Task: estimate the r2SCAN result for substitutional Bi on the Pb site (Bi_Pb) (site 3 of 4) in Pb4SnSe2Te3 (Fmm2) (site fraction 1/12) (remark: doubtful: the k-mesh, or the interpolation on it, may be too coarse).
Answer: lattice constant a 6.329 Å, lattice constant b 6.397 Å and mean distance from the doped site to its 6 nearest neighbours 3.106 Å

Q: What does r2SCAN give for Hf3Pt2NiAl3 (P-62m)?
A: The lattice constant a is 7.049 Å, the lattice constant c is 3.504 Å, the density is 11.73 g/cm³, the mean distance to the nearest neighbour is 2.623 Å and the mean distance from Hf to its 11 nearest neighbours is 2.919 Å.

Q: What does r2SCAN give for the (100) surface of Y2Cu2O5 (C2/m) (22.9 Å film)?
A: The mean distance to the nearest neighbour is 1.974 Å, the distance between the film's outermost nuclei is 21.39 Å and the shortest distance between two atoms is 1.864 Å.

Task: estimate the HSE06 result for the (11-20) surface of K2SiH6 (P-3m1) (7.9 Å film).
Answer: electron affinity 2.17 eV

Task: estimate the HSE06 result for the (010) surface of Pt5In (Cmmm) (11.9 Å film).
Answer: theoretical band gap 0.00 eV

Task: estimate the MS-PBEl result for Cl substituting for Te (3-fold site) in Mo3Te4 (R-3) (1 in 16) (remark: doubtful: it includes the strain energy of another functional's geometry).
Answer: substitution energy -0.71 eV

Q: What does HSE06 give for a (0 0 1)-oriented calcium iridate surface (Pnma) (film 7.9 angstroms in thickness)?
A: The density of states within about 0.2 eV of the Fermi level is 0.346 states/eV per atom.

Task: estimate the HISS result for Fe substituting for Rh in TiIr6Rh (Fm-3m) (1 in 4) (remark: doubtful).
Answer: net spin moment of the cell 0.643 μB

Task: estimate the r2SCAN result for a neutral Ni-on-Mg antisite in MgPt2Ni (P4/mmm) (32-atom cell).
Answer: density of states within about 0.4 eV of the Fermi level 0.671 states/eV per atom, spin polarisation near the Fermi level -44.28 %, net spin moment of the cell 10.52 μB and largest spin moment on one atom 0.997 μB

Task: estimate the HSE06 result for substitutional Pt on the Pd site (Pt_Pd) in PdTl2 (I4/mcm) (site fraction 1/8).
Answer: density of states within about 0.4 eV of the Fermi level 0.345 states/eV per atom

Task: estimate the r2SCAN result for a neutral O vacancy (V_O) in SrTaNO2 (I4cm) (40-atom cell, μi = μi(pure element)).
Answer: defect formation energy 6.56 eV

Q: What does PBEsol give for substitutional As on the Sb site (As_Sb) (site 3 of 4) in In5Al2Sb7 (Imm2) (site fraction 1/14)?
A: The substitution energy is -0.21 eV.

Q: What does BEEF-vdW give for Co4Al3Ga5 (P-43m)?
A: The theoretical band gap is 0.00 eV.

Q: What does MACE-MPA-0 (machine-learned potential) give for Al2PAs (I-42d)?
A: The elastic constant C44 is 56.39 GPa, the Poisson's ratio (Hill average) is 0.304, the Vickers hardness (empirical estimate) is 6.250 GPa, the longitudinal speed of sound in a polycrystal is 6.973 km/s, the transverse speed of sound in a polycrystal is 3.700 km/s and the elastic Debye temperature is 439.7 K.

Task: estimate the MS-B86bl result for Hf4Zr2AlAs2 (Amm2).
Answer: energy of formation -0.65 eV/atom

Q: What does rVV10 give for Ta5Pt3 (Cmmm) (remark: doubtful: it includes the strain energy of another functional's geometry)?
A: The energy of formation is -0.41 eV/atom.

Q: What does r2SCAN give for KNaLaNbO5 (P4/nmm)?
A: The lattice constant a is 5.796 Å and the lattice constant c is 8.272 Å.
When it is measured, a = 5.803, c = 8.271 Å (295 K, powder XRD).

Q: What does rVV10 give for SrMgBiI (R-3m)?
A: The mean electron mass is 0.14 m_e.

Task: estimate the r²SCAN-L result for substitutional W on the Mo site (W_Mo) (site 3 of 3) in Nb6Mo5Ge (C2/m) (site fraction 1/10).
Answer: density of states within about 0.4 eV of the Fermi level 0.631 states/eV per atom

Q: What does mBEEF give for tetragonal CaTiO3 (I4/mcm)?
A: The energy of formation is -3.43 eV/atom.
Measurements on CaTiO3 (Pnma) find a formation enthalpy of -1661 kJ/mol (298 K, Kubaschewski's thermochemical tables).

Q: What does LDA give for the (10-10) surface of SrPtIn (P-62m) (13.1 Å film) (remark: doubtful)?
A: The density of states within about 0.2 eV of the Fermi level is 0.540 states/eV per atom.

Task: estimate the optB88-vdW result for a neutral Co vacancy (V_Co) in YCo2Si2 (I4/mmm) (calculated in a cell of 25 atoms).
Answer: density of states within about 0.4 eV of the Fermi level 0.588 states/eV per atom

Task: estimate the HSE06 result for substitutional Nb on the Ge site (Nb_Ge) (4-fold site) in trigermanium tetranitride (I4_1/amd) (site fraction 1/12) (remark: doubtful: a hybrid seldom loses a moment, so this one has probably kept a false state from its start).
Answer: theoretical widest gap near the Fermi level 2.837 eV, theoretical gap between filled and empty levels 0.000 eV, net spin moment of the cell 0.000 μB and largest spin moment on one atom 0.001 μB

Q: What does PET-OMat-S (machine-learned potential) give for a neutral Zr-on-Sb antisite (Zr_Sb) in ZrPd9Sb2 (P4/mmm) (24-atom cell, μi = μi(pure element))?
A: The defect formation energy is -1.53 eV.